Calculated properties

Q: What does DFT-PBE give for Mg2In6Bi (P-31m)?
A: The ρ is 6.51 g/cc, the E_hull (compound itself excluded from the hull) is 51 meV per atom, the cohesive energy (E_coh) is 2.18 eV/atom and the density of states at the Fermi energy is 0.47 per eV per atom.

Q: What does DFT-PBE give for Be(BH₄)H (I2₁2₁2₁)?
A: The ρ is 0.67 g/cc and the cohesive energy (E_coh) is 3.13 eV/atom.

Q: What does DFT-PBE give for Si2H(OH) (Cm)?
A: The mean atomic volume is 17 A^3/atom.

Task: estimate the r2SCAN+rVV10 result for BiCuOI₂ (P4/nmm).
Answer: mean atomic volume 25 A^3/atom

Task: estimate the G0W0 from r2SCAN result for Ga₅Al(BO₃)₆ (P-1) (gap: G0W0, wavelength: 265, thickness: 500).
Answer: calculated G0W0 band gap to which the spectrum is shifted 7.60 eV

Q: What does DFT-HSE06 give for CsAuO₂ (C2/c)?
A: The calculated energy gap is 3.4 eV.

Q: What does vdW-DF-cx give for body-centered tetragonal boron nitride?
A: The E_form is -1.2 eV/atom.
As measured, BN (hexagonal (graphite-like), P63/mmc) has a formation enthalpy of -254 kJ/mol, or -1.32 eV/atom.

Task: estimate the r2SCAN+rVV10 result for CuCl2 (Cc).
Answer: largest altermagnetic band splitting 0.31 eV, mean altermagnetic spin-splitting energy ⟨ΔE⟩ 0.081 eV and E(lowest non-altermagnetic order) − E(lowest altermagnetic order) 1.6 meV per magnetic atom

Q: What does DFT-r2SCAN give for Mn2GeN4 (Fd-3m)?
A: The maximum local magnetic moment is 2.52 μ_B, the net magnetization is 0.00 T and the energy advantage of parallel spin alignment over the best alternative arrangement is -44 meV per magnetic atom.

Q: What does DFT-r2SCAN give for thallium metaborate (TlBO₂) (R3)?
A: The ρ is 6.06 g/cc and the cohesive energy (E_coh) is 5.43 eV/atom.

Q: What does DFT-r2SCAN give for Th(AsO₄)Cl (C2/m)?
A: The total magnetic moment per atom is 0.0 μB per atom.

Q: What does DFT-r2SCAN give for olivine-type sodium tetrachlorozincate?
A: The calculated min. direct gap is 5.35 eV.

Q: What does DFT (LDA) give for ε-TiH2 (I4/mmm) (compare: elements)?
A: The LDA equilibrium volume is 6.79 A^3/atom and the LDA formation energy is -0.699 eV/atom.
In the lab, TiH2 (I4/mmm) shows a volume of 7.25 Å³/atom (diffraction) and a formation enthalpy of -144 kJ/mol (the most negative of five values that differ by 15%).

Task: estimate the r2SCAN+rVV10 result for CsBeSbSe₃ (Cmc2₁).
Answer: ρ 4.84 g/cc, E_hull (compound itself excluded from the hull) 54 meV per atom and cohesive energy (E_coh) 3.42 eV/atom

Task: estimate the DFT-r2SCAN result for RbMgAu₄ (Cmmm).
Answer: mean atomic volume 23 A^3/atom

Q: What does r2SCAN+rVV10 give for InSnBr₃ (R3c)?
A: The mean atomic volume is 34 A^3/atom.

Q: What does r2SCAN+rVV10 give for Mn₄Rh₄PdSb (C2/m)?
A: The total magnetic moment per atom is 1.9 μB per atom.

Q: What does DFT-PBE give for Cs₃PdSn₃Bi (P2₁/m)?
A: The mean atomic volume is 44 A^3/atom.

Task: estimate the r2SCAN+U result for CoWF6 (R-3).
Answer: total magnetic moment per atom 0.1 μB per atom

Task: estimate the DFT-HSE06 result for BaMg₂As₂ (I4/mmm).
Answer: calculated min. direct gap 1.76 eV

Q: What does r2SCAN+rVV10 give for NaCuMnTe₂ (P3m1)?
A: The total magnetic moment per atom is 0.0 μB per atom.

Q: What does HSEsol give for LuCu₂ScS₄ (Pm)?
A: The total magnetic moment per atom is 0.0 μB per atom.

Task: estimate the DFT-r2SCAN result for SrTiN₂ (R-3m).
Answer: E_form -1.3 eV/atom

Q: What does diffusion Monte Carlo on cohesion (with LDA's fixed nodes, against r2SCAN+rVV10) give for iodine dioxide (IO₂) (P2₁/c)?
A: The DMC correction to E_coh is -0.35 eV/atom.

Task: estimate the HSE06+D3 result for PbBiO₂Cl (I4mm).
Answer: calculated min. direct gap 2.86 eV, ρ 8.66 g/cc and E_hull (compound itself excluded from the hull) 9 meV per atom
In experiments on PbBiO2Cl (alloy, I4/mmm), the band gap is 2.4 eV (absorption edge in diffuse reflectance at ambient pressure). In experiments on PbBiO2Cl (perite, Cmcm), the density is 8.16 g/cm³.

Task: estimate the r2SCAN+rVV10 result for Ta₂NbB₄S₂ (P3m1).
Answer: ρ 8.44 g/cc, cohesive energy (E_coh) 7.03 eV/atom and density of states at the Fermi energy 0.20 per eV per atom

Q: What does r2SCAN+rVV10 give for RbMn₃O₆ (C2/c)?
A: The bulk modulus B is 67 GPa.

Q: What does r2SCAN+U+V give for KNiCl3 (Pnma) (element: Ni)?
A: The average U value from linear response theory with r²SCAN is 5.63 eV and the metal–ligand ⟨V⟩ (LR, r2SCAN) is 0.26 eV.

Q: What does DFT-r2SCAN give for cubic PbVO₃?
A: The ρ is 8.74 g/cc, the cohesive energy (E_coh) is 5.29 eV/atom and the density of states at the Fermi energy is 0.296 per eV per atom.

Q: What does r2SCAN+rVV10 give for KFeI₄ (I4₁/a)?
A: The ρ is 4.05 g/cc, the E_hull (compound itself excluded from the hull) is 25 meV per atom and the cohesive energy (E_coh) is 2.71 eV/atom.

Q: What does DFT-r2SCAN give for Y₃Au₂Ga₉ (Immm)?
A: The ρ is 8.13 g/cc, the E_hull (compound itself excluded from the hull) is 20 meV per atom, the cohesive energy (E_coh) is 3.78 eV/atom and the density of states at the Fermi energy is 0.28 per eV per atom.

Q: What does DFT-r2SCAN give for Cu₂GeO₄ (P4/nmm)?
A: The total magnetic moment per atom is 0.0 μB per atom.